Computed values

compound & symmetry & system & observed & theory & remark & maximum zone-center phonon frequency (no LO-TO splitting) [cm⁻¹] \\
\hline
SiSn & F-43m & -1% uniaxial strain along [111] & - & PET-OMat-S (machine-learned potential) & without LO-TO splitting & 341 \\
ordered Ta$_{0.25}$Nb$_{0.75}$As$_{0.5}$P$_{0.5}$ & Cm, monoclinic & - & - & MACE-MPA-0 (machine-learned potential) & without LO-TO splitting & 308 \\
ordered ScTa$_{0.5}$Nb$_{0.5}$O$_4$ & C2, monoclinic & - & - & MACE-MPA-0 (machine-learned potential) & without LO-TO splitting & 785 \\
In$_3$AuSn & Cm, monoclinic & - & - & PET-OMat-S (machine-learned potential) & doubtful; without LO-TO splitting & 127 \\
rock-salt TiN & Fm-3m & +1.5% biaxial strain in the (001) plane & - & GFN1-xTB (tight binding) & without LO-TO splitting & 320 \\
Ta2O5 & Cmmm & - & - & DFT-PBEsol & without LO-TO splitting & 855 \\
GaP & - & - & highest zone-centre phonon 364.8 cm⁻¹ (far-infrared ellipsometry) & DFT-PBEsol & without LO-TO splitting & 356 \\
TaMoN$_2$Cl$_2$ & P$\bar{6}$m2, hexagonal & - & - & PBE+D3(BJ) & without LO-TO splitting & 643 \\